{"formula": "Ag2CdSiTe2Se2", "sg": "P1", "xc": "G0W0@r²SCAN (with r²SCAN's spin-orbit coupling added)", "calculated lowest direct energy gap at the G0W0 level including spin–orbit interaction [eV]": 1.92, "calculated direct QP gap minus fundamental QP gap (G_0W_0, SOC included) [eV]": 0.00}
{"formula": "ErCoC2", "sg": "Amm2", "xc": "r²SCAN", "V/N [Å^3/atom]": 12}
{"formula": "Li5Bi", "sg": "P-3m1", "xc": "r²SCAN", "E_f [eV/atom]": -0.4}
{"formula": "BiInO2", "sg": "R-3m", "xc": "HSE06, intrinsic part, bands filled at 300 K", "spin-Hall conductivity (SHC) at the HSE06 level [ħ/e S/cm]": 84, "HSE06 spin Hall conductivity with spin polarization parallel to the spin current [ħ/e S/cm]": 17}
{"formula": "Rb2MoS4", "sg": "Pnma", "xc": "r²SCAN", "shear elastic modulus [GPa]": 9, "modulus of elasticity [GPa]": 22}
{"formula": "Mg8Cd8OTe8Se7", "sg": "P1", "xc": "HSEsol", "net spin moment [μ_B/atom]": 0.0}
{"formula": "YFe3", "sg": "P6_3/mmc", "case": "(0001) slab", "xc": "r²SCAN", "surface energy [J/m2]": 1.6}
{"formula": "Ta3WMoAs4", "sg": "Cm", "xc": "r²SCAN", "V/N [Å^3/atom]": 18}
{"formula": "KNb3O8", "sg": "Cmcm", "experiment": "volume 14.91 Å³/atom (diffraction)", "xc": "HSE", "V/N [Å^3/atom]": 15}
{"formula": "Zr4Zn2S", "sg": "C2/m", "xc": "r²SCAN", "shear elastic modulus [GPa]": 48, "modulus of elasticity [GPa]": 128}
{"formula": "Ag2HgSnTe4", "sg": "I-4", "case": "neutral vacant Ag site (VAg)", "xc": "r²SCAN+rVV10", "change in total supercell magnetisation on introducing a vacancy [μ_B]": 0.00}
{"formula": "beta-SiB3", "xc": "r²SCAN", "V/N [Å^3/atom]": 10}
{"formula": "SrRhSb", "sg": "Pnma", "xc": "r²SCAN+rVV10, harmonic", "frequency of the lowest-lying optic mode at the Brillouin-zone centre (r²SCAN, imaginary taken as negative) [cm-1]": 60, "r2SCAN frequency of the highest-lying Γ phonon before the LO-TO correction [cm-1]": 176, "lowest phonon frequency at cell-doubling wave vectors from r2SCAN (negative values denote imaginary modes) [cm-1]": 43, "largest-magnitude imaginary frequency in the r2SCAN phonon spectrum (shown as negative, 0 if none) [cm-1]": 0, "r²SCAN maximum phonon frequency ω_max [cm-1]": 178, "mean phonon wavenumber at the r²SCAN level [cm-1]": 119}
{"formula": "Pb4TiO6", "sg": "Cc", "xc": "r²SCAN", "incompressibility [GPa]": 33}
{"formula": "YAu2Al3", "sg": "C2/m", "case": "(11-3) surface", "xc": "the study of adsorption in HSE06+D4 (starting from r²SCAN's structures)", "energy of adsorption of OH from the D4-corrected HSE06 hybrid functional [eV]": -1.67, "E_ads(Cl) from HSE06+D4 [eV]": -2.02, "E_ads(Cl) − E_ads(OH) (HSE06+D4) [eV]": -0.35}
{"formula": "Mg5ZnO6", "sg": "C2/m", "case": "(10-1) slab", "xc": "r²SCAN", "VBM depth below vacuum [eV]": 5.0}
{"formula": "Ta", "sg": "Im-3m", "case": "no spin", "experiment": "Ta (Im-3m): volume 18.06 Å³/atom (diffraction)", "xc": "r²SCAN+rVV10", "V/N [Å^3/atom]": 18}
{"formula": "Er3As2Te", "sg": "P-3m1", "xc": "r²SCAN+rVV10", "V/N [Å^3/atom]": 25}
{"formula": "Ga4GeSb2Te", "sg": "I-4", "xc": "HSE06+D3", "net spin moment [μ_B/atom]": 0.0}
{"formula": "Ag8Hg3Sn4WSe16", "sg": "P1", "xc": "r²SCAN+rVV10", "E_f [eV/atom]": -0.2}
{"formula": "Ba2CdSe3", "sg": "Pnma", "case": "neutral vacant Cd site (VCd)", "xc": "r²SCAN+rVV10", "change in total supercell magnetisation on introducing a vacancy [μ_B]": 0.00}
{"formula": "double perovskite Sr2NiWO6", "sg": "I4/m", "xc": "r²SCAN+U", "surface oxygen vacancy formation energy [eV]": 3.93}
{"formula": "diaspore (AlO(OH))", "sg": "Pnma", "experiment": "bulk modulus 145.3 GPa (ultrasonics by Haussühl)", "xc": "r²SCAN+rVV10", "incompressibility [GPa]": 160}
{"formula": "K2SO4", "sg": "Pnma", "xc": "r²SCAN", "net spin moment [μ_B/atom]": 0.0}